First-principles data

| Crystal | Space group | Case | Method | Remark | Result | experiment |
|---|---|---|---|---|---|---|
| B-type Gd₂O₃ | - | - | DFT-PBE | - | largest spin moment on one atom 6.887 μB | - |
| YCu2Er | Fm-3m | - | DFT (r2SCAN) | - | volume 20.3 Å³ per atom | - |
| naquite (FeSi) | - | - | hybrid DFT (HSE06) | doubtful: the step to a band edge, which was taken from another method's bands, may not hold here | theoretical band gap 1.08 eV | band gap 0.04 eV (approximate, correlated semiconductor, low-temperature gap) |
| In₈P₇As | Fmm2, no. 42 | - | hybrid DFT (HSE06) | - | theoretical smallest direct gap 1.335 eV | - |
| In2Ga2AlP5 | R3m | -3.6% biaxial strain in the (0001) plane | PET-OMat-S (machine-learned potential) | - | energy relative to the unstrained cell 29.44 meV/atom; mean in-plane stress, positive in tension -5.991 GPa | - |
| Al₄TeSe₂S | P3m1, no. 156 | - | SevenNet-l3i5+D3(BJ) (machine-learned potential) | - | bulk modulus 23 GPa | - |
| ZnMgGe₂O₆ | R3, no. 146 | - | mBJ | - | mean electron effective mass 0.38 electron masses | - |
| ZrPbO₃ | P4mm, no. 99 | -0.75% (001) biaxial strain | DFT-PBEsol | - | lowest optical phonon at the zone centre (negative if imaginary) -44.49 cm⁻¹ | - |
| Ga₂TeSe | P3m1, no. 156 | ε_biax = +1.6% in the (0001) plane, all other strains zero | GW (G0W0 from PBE) | - | theoretical smallest direct gap 0.664 eV | GaTe0.5Se0.5 (alloy, monoclinic, C2/m): band gap 1.8 eV (nanostructure, photoluminescence) |
| PdNiSi | F-43m | - | rSCAN | - | theoretical band gap 0.00 eV | - |
| AlIn₂Sc₂N₅ | R3m, no. 160 | ε_biax = +2.4% in the (0001) plane, all other strains zero | DFT-PBE | - | energy relative to the unstrained cell 18.58 meV/atom; mean in-plane stress, positive in tension 10.12 GPa | - |
| In2Ga3Sb5 | C2 | - | DFT-PBE | - | formation energy -0.14 eV per atom | - |
| ReMoTe₄ | Cm, no. 8 | uniaxial strain ∥ [010]: -1% | PBE+D3(BJ) | - | lattice constant a 14.31 Å; lattice constant b 3.355 Å; lattice constant c 6.211 Å; density 8.971 g/cm³; mean distance to the nearest neighbour 2.690 Å; shortest distance from Re to its first shell of neighbours 2.654 Å | - |
| ZnCuGe₂O₆ | R3, no. 146 | - | DFT-PBE | - | volume 10.0 Å³ per atom | - |
| InFeCo₂ | P4/mmm, no. 123 | - | MACE-MPA-0 (machine-learned potential) | - | formation energy 0.06 eV per atom | - |
| Hf₄SSe₇ | P3m1, no. 156 | +2% (0001) biaxial strain | HSE06@PBE | - | theoretical smallest direct gap 2.207 eV | - |
| BiInPBr | - | ultrathin sheet, both in-plane lattice constants changed by +1% | DFT-PBEsol | - | mean distance to the nearest neighbour 2.814 Å; height between the outermost atoms 4.837 Å; shortest distance from P to its first shell of neighbours 2.740 Å; longest distance from P to its first shell of neighbours 2.887 Å | - |
| zinc-blende SiGe | F-43m | - | HSE06@PBE | - | theoretical band gap 1.09 eV | Si0.5Ge0.5 (alloy, amorphous): optical gap 1.45 eV (film, hydrogenated a-Si,Ge:H, about 50 at.% Ge, glow discharge, Tauc plot) |
| α-Al₂O₃ | - | - | rigid-ion Morse (force field) | without LO-TO splitting | highest zone-center phonon frequency 926 cm⁻¹ | highest zone-centre phonon 751 cm⁻¹ (corundum, ceramic, Raman backscattering) |
| ZnPbS₂ | P3m1, no. 156 | - | PET-OMat-S (machine-learned potential) | - | elastic constant C11 65.88 GPa; elastic constant C12 26.88 GPa; elastic constant C13 19.20 GPa; elastic constant C33 46.48 GPa; elastic constant C44 -12.89 GPa | - |
| PbHfSr₂O₆ | P4/mmm, no. 123 | external pressure of 6 GPa | DFT-PBEsol | - | lattice constant a 5.801 Å; lattice constant c 4.116 Å; density 7.876 g/cm³; mean distance to the nearest neighbour 2.202 Å | - |
| ZrN | P6₃/mmc, no. 194 | -1.5% (0001) biaxial strain | DFT-PBEsol | doubtful | mean Fermi velocity 4.919 10⁵ m/s | - |
| Ga₂Sc₃N₅ | I4/mmm, no. 139 | +2.4% (001) biaxial strain | DFT-PBE | - | volume 11.2 Å³ per atom | - |
| B₄P₃N | P4̄3m, no. 215 | - | DFT (LDA) | - | volume 9.8 Å³ per atom | - |